HSE06 predicts that cubic NaSr4Ta3O12 (space group Im-3m, #229) has a calculated band gap of 4.73 eV.
optB88-vdW predicts that monoclinic C6Br6 (space group P2_1/c, #14) (constrained to the C6I6 lattice) (remark: doubtful) has a m_h* (harmonic average over directions) of 3.225 mₑ.
rMS-RPBEl predicts that rhombohedral La2S2Se (space group R-3m, #166) has a m_h* (harmonic average over directions) of 1.017 mₑ.
RPA@PBEsol gives L12 FePd3 (space group Pm-3m) (no spin) (remark: doubtful: it includes the strain energy of another functional's geometry) an energy difference E − E(FM start) of 1584 meV per Fe atom.
r²SCAN predicts that monoclinic Mg2Au3Ag4 (space group C2/m, #12) has a formation energy per atom of -0.28 eV per atom.
HSE06+BSE predicts that monoclinic AgGaSe2O8 (space group C2/m, #12) has a ground-state direct-exciton binding energy of 0.738 eV and a 589 nm refractive index with excitonic contributions included of 1.855.
PBEsol gives rhombohedral Mn4GaSn3 (space group R3, #146) a formation energy per atom of 0.10 eV per atom.
PBEsol gives GeS2 (space group Fd-3m) a calculated smallest valence-to-conduction band gap at the same k-point of 0.436 eV.
r²SCAN gives orthorhombic Ba2ZrSnS6 (space group Pmn2_1, #31) a conduction-band effective mass of 0.40 mₑ.
PBEsol predicts that YRhC (space group P42/mmc) has a C33 of 169.3 GPa, a C44 of 43.41 GPa, a ν_VRH of 0.315, a speed of sound (longitudinal, polycrystalline) of 5.766 km s⁻¹, a shear sound speed (polycrystalline) of 2.999 km s⁻¹ and an elastic Debye temperature θ_D of 396.6 K.
PET-OMat-S (machine-learned potential) gives hexagonal BaPtO3 (space group P6_3/mmc, #194) an atomic volume of 16.0 Å3/atom.
rev-vdW-DF2 predicts that monoclinic GaB3N2Sb2 (space group Pm, #6) has an atomic volume of 14.5 Å3/atom.
vdW-DF-cx predicts that cubic Ir7Cd (space group Fm-3m, #225) (remark: doubtful) has a near-Fermi-level density of states (DOS, window half-width ≈ 0.2 eV) of 0.804 states/eV per atom.
SOGGA gives RuNi5Cu4 (space group P4/mmm) a calculated band gap of 0.00 eV.
PBEsol gives ZrMn6AlIn3Sn2 (space group P-6m2) (spins alternating (0001) planes) an atomic volume of 16.3 Å3/atom.
PBEsol predicts that trigonal RbTlHg2Sb2 (space group P-3m1, #164) has a formation energy per atom of -0.17 eV per atom.
r2SCAN+rVV10 predicts that orthorhombic HfIrPd (space group Cmcm, #63) has an atomic volume of 16.7 Å3/atom.
PBEsol gives trigonal NiTi (space group P31m, #157) (-2% axial strain in the [0001] direction) a near-Fermi-level density of states (DOS, window half-width ≈ 0.4 eV) of 1.193 states/eV per atom, a largest atomic spin magnetic moment of 0.000 μB, a strain-induced change in total energy of 1.619 meV atom⁻¹ and a σ (uniaxial, tension positive) of -1.818 GPa.
PBEsol gives Y2Cu4As5 (space group I4/mmm) an atomic volume of 17.2 Å3/atom.
mBEEF predicts that tetragonal Ta2VO6 (space group P4_2/mnm, #136) (+2% (100) biaxial strain, out-of-plane dimension fixed) (remark: not the ground state) has a net spin moment of 0.33 μ_B/atom.
SOGGA gives cubic PdTaF6 (space group Fm-3m, #225) a bulk modulus B of 39 GPa.
PBEsol gives orthorhombic TaNi2 (space group Cmmm, #65) an atomic volume of 12.7 Å3/atom. In the lab, TaNi2 (I4/mmm) shows a volume of 13.23 Å³/atom (diffraction).
PBEsol gives rhombohedral MgSc2GeO6 (space group R3, #146) (constrained to the MgSc2HfO6 lattice) a Voigt–Reuss–Hill shear modulus of 70.52 GPa, a Young's modulus (Voigt–Reuss–Hill average) of 175.9 GPa, a C11 of 246.1 GPa, a C12 of 95.85 GPa and a C13 of 47.30 GPa.
r²SCAN predicts that cubic CoPO (space group P2_13, #198) has an atomic volume of 10.5 Å3/atom.
r²SCAN gives orthorhombic V2Al (space group Cmcm, #63) a formation energy per atom of -0.20 eV per atom.
evGW@r2SCAN predicts that orthorhombic SnPbGe4Si10 (space group Amm2, #38) (+0.75% (010) biaxial strain) has a calculated smallest valence-to-conduction band gap at the same k-point of 0.884 eV.
optB88-vdW gives tetragonal Pd5SnPb (space group P4/mmm, #123) a calculated band gap of 0.00 eV.
r²SCAN gives rhombohedral Ca2AuO2I (space group R-3m, #166) (+1.5% (10-10) biaxial strain) an atomic volume of 22.0 Å3/atom.
PBEsol gives Ga2B3N3P2 (space group I-4m2) (at 6 GPa) a ΔV/V_0 of -3.056 %.
HSE12 predicts that tetragonal NdCuIn3 (space group I4mm, #107) has a calculated band gap of 0.00 eV.
PBEsol predicts that tetragonal HgAl2Po4 (space group I-4, #82) (+2% (001) biaxial strain) has a strain-induced change in total energy of 2.392 meV atom⁻¹ and a direction-averaged in-plane stress σ_ip (positive for tension) of 0.556 GPa.
HSE06 predicts that tetragonal YUO4 (space group P4/mmm, #123) has a largest atomic spin magnetic moment of 0.978 μB.